compound	symmetry	system	theory	remark	result	lab value
MgCu2SiSe4	Pmn21	W substituting for Si, 25% W	hybrid DFT (HSE06)	-	computed widest band gap in the vicinity of the Fermi level 1.543 eV; computed E_LUMO − E_HOMO 1.543 eV; total spin magnetic moment of the cell 2 μB; maximum site-projected spin moment 1.299 μB	-
Pd₁₃Ag₃	Amm2	point defect Cu_{Pd} (site 5 of 7), 1/26 substitution	hybrid DFT (HSE06)	doubtful: it includes the strain energy of another functional's geometry	substitutional energy -0.26 eV	-
BaTiS₄	C2/c	(110) facet, 12.7 Å thick	PET-MAD-S 1.6+D3(BJ) (machine-learned potential)	-	E_surf 0.40 J/m2	-
LiZnCl3	C2/m	-	vdW-DF-cx	-	formation energy -1.53 eV atom⁻¹	-
Pb4SnSe5	Immm	-	DFT (PBEsol)	-	G_VRH 29.86 GPa; Young's modulus (Voigt–Reuss–Hill average) 75.63 GPa; Poisson's ratio from the Hill-averaged bulk and shear moduli 0.266; polycrystalline P-wave velocity 3.431 km/s; polycrystalline shear wave velocity 1.936 km/s; Debye temperature (elastic) 211.2 K	-
Y₅Ir₃	P6₃/mcm	point defect Lu_{Y} (14-fold site), 1/20 substitution	DFT (PBEsol)	-	electronic DOS in a window of about ±0.4 eV centered on the Fermi energy 0.695 states/eV per atom	-
CuAlF₆	R-3	(11-20) facet, 4.8 Å thick	SOGGA	-	CBM depth below vacuum 9.01 eV	-
Co2TlSe2	I4/mmm	-	DFT (PBEsol)	-	mean atomic volume 18.8 Å3/atom	volume = 19.73 Å³/atom (diffraction)
La₂Cu₂O₅	Pbam	(010) facet, 20.8 Å thick	DFT (LDA)	-	work function Φ 4.54 eV	-
Ba₈ZnGa₂	C2/m	(010) facet, 8.6 Å thick	DFT (PBEsol)	-	computed energy gap 0.00 eV	-
K₂Li₃I₅	C2/m	neutral point defect v_{K}, relative to the pure elements, supercell of 30 atoms	SOGGA	doubtful: it includes the strain energy of another functional's geometry	ΔEf 3.97 eV	-
Li₃Ba₂NbN₄	C2/c	(001) facet, 4.8 Å thick	r²SCAN+SOC	-	computed energy gap 1.63 eV	-
Sc₅IrIn₄	P4/mmm	(110) facet, 8.9 Å thick	DFT (r2SCAN)	doubtful: a missing or small moment may come from starting with too little spin, or none	net magnetic moment μ 0.01 μ_B/atom	-
CrRu₃	Pmmn	(001) facet, 4.6 Å thick	DFT (PBEsol)	-	computed energy gap 0.00 eV	-
Hf₂RhAu₃	P4mm	point defect Mn_{Hf} (next to 6 Au and 4 Rh), 1/8 substitution	hybrid DFT (HSE06)	-	electronic DOS in a window of about ±0.4 eV centered on the Fermi energy 0.337 states/eV per atom; spin polarization near the Fermi level 5.31 %; total spin magnetic moment of the cell 4.858 μB; maximum site-projected spin moment 4.516 μB	-
InGa4AsSb4	R3m	-	DFT (PBEsol)	-	formation energy -0.11 eV atom⁻¹	-